First-principles data

Compound, Space group, Case, Theory, Remark, Result, experiment
molybdenum ditelluride, -, "sheet, two monolayers stacked with a 180° twist, tellurium over hollow sites", LDA, -, ionization energy 5.16 eV, -
ReMoS2Se2, "Cm, no. 8", -, rev-vdW-DF2, -, volume 19.1 Å³/atom, -
Ga3P2As, Cm, -, PBEsol, -, Ga–neighbour distance averaged over the 4 closest atoms 2.386 Å, -
BiLa2K2Sb, "Imm2, no. 44", 1/1 SL, LAK, doubtful: it includes the strain energy of another functional's geometry, heat of formation -0.57 eV atom⁻¹, -
Li4TeSeO6, "P1, no. 1", 1/1 SL, HSE06@PBE, -, computed E_gap 4.41 eV, -
antimony sulfoiodide, "Pnma, no. 62", -, WC, -, computed E_gap 1.49 eV, "band gap 1.89 eV (paraelectric orthorhombic Pnma, single crystal, 300 K, optical absorption spectroscopy)"
Li2SrNb2O7, I4/mmm, -, SevenNet-l3i5 (machine-learned potential), -, volume 12.4 Å³/atom, volume 11.76 Å³/atom (diffraction)
cubic cesium lead chloride, "Pm-3m, no. 221", -, PET-OMat-S (machine-learned potential), -, volume 37.7 Å³/atom, volume 35.22 Å³/atom (diffraction)
GaIn2Se4, -, sheet, LDA, -, density of electronic states g(E) within roughly 0.2 eV on either side of the Fermi level 0.437 states/eV per atom, -
CoPdGeSi, "Pm, no. 6", -, MACE-MPA-0 (machine-learned potential), -, compression modulus 154 GPa, -
ordered Nb3Al0.5Ga0.5, "Pm-3, no. 200", 1/1 SL, PBEsol, -, mass per unit volume 8.054 g/cm³; average distance from each atom to its closest neighbor 2.612 Å; unit-cell edge length a 5.128 Å; Ga–neighbour distance averaged over the 12 closest atoms 2.875 Å; Al–neighbour distance averaged over the 12 closest atoms 2.858 Å, -
ordered Sr0.5Ca0.5CoO2, "P4/mmm, no. 123", 1/1 SL, rigid-ion Morse (force field), doubtful: it relaxed to a cell whose proportions differ from the given one's by over 8%, compression modulus 100 GPa, -
InTaSeS, "Pmm2, no. 25", 1/1 SL, AM05, -, volume 22.0 Å³/atom, -
Ti2AlBi, Pmma, -, PBEsol, -, computed E_gap 0.00 eV, -
GeBi2SeTe3, -, sheet, rVV10, doubtful, electron affinity χ 4.26 eV, -
PtSe2, -, "sheet, two layers, parallel, Se over a deeper Se", HSE06@PBE, -, electron affinity χ 4.54 eV, -